First-principles data

Ge3Si5 (R3m), -0.8% uniaxial strain along [0001]
functional: HSE06
remark: without LO-TO splitting
highest Γ-point phonon frequency: 505 1/cm

HfO2 (Pbcn)
functional: HSE06
calculated direct gap Eg,dir: 6.467 eV
experiment: HfO2 (monoclinic, P21/c): smallest direct gap = 5.61 eV (powder, 300 K, diffuse reflectance)

cubic Sr3PCl3 (Pm-3m, No. 221)
functional: LDA
atomic volume: 29 Å³ per atom

2H-AlP, biaxially strained by -1% in the (0001) plane
functional: r²SCAN
calculated band gap: 2.3 eV
experiment: unstrained AlP (zincblende, F-43m): band gap = 2.45 eV (298 K, indirect)

RbK5P2 (P3m1), -0.75% biaxial strain in the (0001) plane
functional: Hartree-Fock
E_strain: 0.505 meV/atom
mean in-plane stress (negative in compression): -0.275 GPa

A15 Nb3Ga (Pm-3n, No. 223)
functional: HISS
average DOS within approximately ±0.2 eV of the Fermi level: 1.146 states/eV per atom

CuCdZnO3 (P-3m1)
functional: PBEsol
ΔHf: -0.9 eV/atom

tetragonal AgPd2Sn (P4/mmm, No. 123)
functional: PBEsol
average DOS within approximately ±0.4 eV of the Fermi level: 0.462 states/eV per atom
shear modulus (VRH average): 24.83 GPa
Young's modulus (Voigt–Reuss–Hill average): 70.63 GPa
maximum phonon frequency at Γ (simulation cell): 196.4 1/cm
isotropic Poisson ratio (VRH): 0.422
polycrystalline P-wave velocity: 4.071 km s⁻¹

Ge2SSe3 (Cm), -3.6% biaxial strain in the (001) plane, other dimensions held
functional: HSE06+D3(BJ)
calculated band gap: 1.6 eV

SnPbGe4 (Imm2), +6.75% shear strain between [010] and [100]
functional: r²SCAN
average nearest-neighbor distance ⟨dNN⟩: 2.548 Å
shortest bond length from Sn to its first coordination sphere: 2.658 Å
first-shell Sn bond distance (max.): 2.857 Å

tetragonal Ag2CdVTe4 (I-42m, No. 121), -1.5% axial strain along [001] at fixed cross-section
functional: HISS
remark: doubtful: it relaxed to a cell whose proportions differ from the given one's by over 8%
magnetic moment: 0.1 μB per atom

trigonal Nb3W2Mo4 (P-3m1, No. 164)
functional: MACE-MPA-0 (machine-learned potential)
remark: without LO-TO splitting
highest Γ-point phonon frequency: 253 1/cm

orthorhombic Ca2RuNi2 (Immm, No. 71)
functional: r²SCAN+rVV10
atomic volume: 18 Å³ per atom

hexagonal NbVCN (P-6m2, No. 187)
functional: r²SCAN+SOC
magnetic moment: 0.2 μB per atom

Sn5GeSiC (Pm)
functional: HSE06
average DOS within approximately ±0.4 eV of the Fermi level: 0.188 states/eV per atom

ScGaN2 (P3m1)
functional: r²SCAN
lattice parameter along the a axis: 3.373 Å
lattice constant c: 5.266 Å
ρ_calc: 4.568 g/cc
average nearest-neighbor distance ⟨dNN⟩: 1.990 Å
shortest bond length from Ga to its first coordination sphere: 1.946 Å
first-shell Ga bond distance (max.): 2.022 Å

tetragonal ordered MgSe0.5Te0.5 (P-4m2, No. 115)
functional: r²SCAN
ρ_calc: 3.560 g/cc
average nearest-neighbor distance ⟨dNN⟩: 2.647 Å
lattice parameter along the a axis: 4.389 Å
lattice constant c: 6.178 Å
average Mg-site bond length (4 nearest neighbors): 2.686 Å

tetragonal ordered Ta0.5Nb0.5Al3 (P4/mmm, No. 123), with the lattice vectors of TaNbW6
functional: WC+SOC
average DOS within approximately ±0.2 eV of the Fermi level: 1.003 states/eV per atom

cubic HfCu2Zn (Fm-3m, No. 225)
functional: WC
atomic volume: 14 Å³ per atom

orthorhombic Sr2AgAuNi2Si4 (C222, No. 21)
functional: r²SCAN
ρ_calc: 6.492 g/cc
average nearest-neighbor distance ⟨dNN⟩: 2.624 Å
lattice parameter along the a axis: 6.037 Å
unit cell dimension b: 9.991 Å
lattice constant c: 6.020 Å
average Ni-site bond length (4 nearest neighbors): 2.477 Å

AgInGeSe4 (I-4), +1.5% uniaxial strain along [001]
functional: LDA
atomic volume: 25 Å³ per atom

orthorhombic TiTaMo4 (Cmmm, No. 65)
functional: r²SCAN+SOC
average DOS within approximately ±0.2 eV of the Fermi level: 0.560 states/eV per atom

YInO3 (R3c)
functional: PBEsol
harmonic average of the effective mass of holes over crystal directions: 2.028 m₀
shear modulus (VRH average): 56.94 GPa
Young's modulus (Voigt–Reuss–Hill average): 151.6 GPa
maximum phonon frequency at Γ (simulation cell): 577.6 1/cm
ΔH_mix relative to In2O3 (R-3c) and Y2O3 (R-3c): 13.62 meV/atom
isotropic Poisson ratio (VRH): 0.331

rhombohedral Rb3LuBr6 (R-3, No. 148)
functional: r²SCAN
remark: doubtful
harmonic average of the effective mass of holes over crystal directions: 1.319 m₀

Mn2Mo (Fmmm)
functional: GAM
remark: doubtful
atomic volume: 15 Å³ per atom

rhombohedral TlS3Cl (R3m, No. 160)
functional: r²SCAN
remark: doubtful
effective mass of electrons: 4.01 m₀

rhombohedral ordered Ga0.5Al0.5N (R3m, No. 160), biaxially strained by +1% in the (0001) plane
functional: r²SCAN
lattice parameter along the a axis: 3.169 Å
lattice constant c: 15.31 Å
ρ_calc: 4.666 g/cc
average nearest-neighbor distance ⟨dNN⟩: 1.910 Å
shortest bond length from N to its first coordination sphere: 1.885 Å
first-shell N bond distance (max.): 1.964 Å

AsTeBr (P63mc)
functional: r²SCAN+D3(BJ)
remark: without LO-TO splitting
highest Γ-point phonon frequency: 244 1/cm

orthorhombic LiSi2P3 (Imm2, No. 44)
functional: r²SCAN
harmonic average of the effective mass of holes over crystal directions: 0.589 m₀

rhombohedral InGaZnO4 (R3m, No. 160), [0001], [11-20] shear strain component = +3%
functional: PET-OMAD-S (machine-learned potential)
E_strain: 1.934 meV/atom
shear stress: 1.786 GPa

Ba2TaSnO6 (P4/mmm), +1.5% uniaxial strain along [110], other dimensions held
functional: HSE06
remark: without LO-TO splitting
highest Γ-point phonon frequency: 639 1/cm

monoclinic Ra4S3O (C2/m, No. 12)
functional: r²SCAN
mean bond length at the O site for 6-fold coordination: 3.031 Å
mean bond length at the S site for 6-fold coordination: 3.240 Å